Calculated properties

Compound, Symmetry, observed, Theory, Formation energy [eV/atom]
AgAsF6, Fm-3m, -, r²SCAN, -2.05
Y5InGa2, I4/mcm, -, r²SCAN, -0.61
C5H5O4Cl, P-1, -, r2SCAN+rVV10, -0.63
Sc6CuIn2, P-62m, -, r²SCAN, -0.37
Tl3Mn2Se4, C2/c, -, r2SCAN+rVV10, -0.61
Li2CuPdCl6, P1, -, r²SCAN, -1.21
Sc2Co2Sn, C2/c, -, r²SCAN, -0.36
Sr2MgAu3Sn4, P-4m2, -, r²SCAN, -0.59
MnCo2Zn, Imm2, -, r²SCAN, -0.09
Ba2Ni2Au, Immm, -, r²SCAN, -0.16
Rb2CaHgF6, Fm-3m, -, r²SCAN, -2.94
Sc2ZrFe9, R-3m, -, r²SCAN, -0.10
C8H9N3O2S2, P-1, -, r2SCAN+rVV10, -0.15
NiPt, Cmcm, "NiPt (P4/mmm): formation enthalpy = -19 kJ/mol (298 K, calorimetry)", r²SCAN, -0.04
TiTa4Nb, P-3m1, -, r²SCAN, 0.03
Sc2Mg3Zn3, Pm, -, r²SCAN, -0.20
Pd3Al7, Im-3m, -, r²SCAN, -0.55
Mg4Zn, I4/m, -, r²SCAN, -0.01
Cs3GdP2S8, P2_1, -, r2SCAN+rVV10, -1.30
Zr4GeC2, Cmcm, -, r²SCAN, -0.91
CuAsCl, R-3m, -, r2SCAN+rVV10, -0.46
ordered TlMg0.5Hg0.5Cl3, P2_1/c, -, r2SCAN+rVV10, -1.40
Pt8Ga2Ge, C2/m, -, r²SCAN, -0.39
SrPdSn, P-62m, -, r²SCAN, -0.75
SrHf7O15, P-1, -, r²SCAN, -3.70
C11H14N2O2, C2/c, -, r2SCAN+rVV10, -0.16
VCuAl, P4/nmm, -, r²SCAN, -0.22
RbNaCeS3, P2_1/m, -, r2SCAN+rVV10, -1.75
Cs4NpO5, I4, -, r2SCAN+rVV10, -2.32
Mg17IrZn11, Cm, -, r²SCAN, -0.12
Ba2ScAlS5, Cmc2_1, -, r2SCAN+rVV10, -2.13
C16H30N2NiO10, P-1, -, r2SCAN+rVV10, -0.42